DFT results

Within HSE06+D3, a sheet of Bi2Te3 (R3m) (3 monolayers) is found to have a calculated Eg^dir of 0.904 eV and a hole effective mass (harmonic mean over directions) of 4.166 m_0. As measured, bulk Bi2Te3 (R-3m) has a smallest direct gap of 0.18 eV.
Within HSE06, a (11-20)-oriented HfO3Pb surface (R-3) (11.0 Å thin film) is found to have a calculated Eg^dir of 4.649 eV. Experiment gives bulk HfO3Pb (perovskite, Pbam) a band gap of 3.4 eV (optical measurement).
The (010) surface of LaSbP2 (Cm) (7.9 Å film) was studied in LAK (remark: doubtful: the cells may differ in a second way, such as a distortion that only some of them made, so their differences needn't come from the stated change), where its calculated Eg^dir equals 0.351 eV.
Within HISS, a (101)-oriented AuGaSe2 surface (I-42m) (10.3 Å thin film) is found to have a calculated Eg^dir of 2.967 eV.